Calculated properties

r2SCAN gives SrPtAuAl5 (Imm2) a density of states at the Fermi level with spin-orbit coupling of 0.24 per eV per atom. r2SCAN+rVV10 gives RbCuRuCl6 (C2) a Cu local moment of 0.50 Bohr magnetons and a Ru local moment of 0.83 Bohr magnetons. r2SCAN gives Y2Co2Ru (C2/c) a mean Bader effective charge QB of Y of 1.55 e, a mean Bader effective charge QB of Co of -0.87 e and a mean Bader effective charge QB of Ru of -1.38 e. r2SCAN gives Co3PdAl4 (P4/mmm) a nearest-neighbour bond length d(Co–Al) of 2.45 Å and a nearest-neighbour bond length d(Pd–Al) of 2.63 Å. r2SCAN predicts that double perovskite Ba2YbOsO6 has a magnetic moment of 0.0 μB per atom. r2SCAN+U shifted to the HSE06 gap predicts that KU(PO4)2 (R-3) has a refractive index in the long-wavelength limit of 1.73, an ion-clamped dielectric constant of 3.01, a real part of the complex refractive index at 589 nm of 1.77, a long-wavelength birefringence of 0.032, a birefringence Δn at 589 nm of 0.036 and an Abbe no. of 26. r2SCAN predicts that Zr2Au (C2/m) has an atomic volume of 21 Å^3/atom. Experimentally, Zr2Au (I4/mmm) has a volume of 20.52 Å³/atom (diffraction). r2SCAN gives Ti2GaN (P6_3/mmc) an absorptive part of the interband relative permittivity at 3 eV of 13 and an absorptive part of the interband relative permittivity at 5 eV of 14.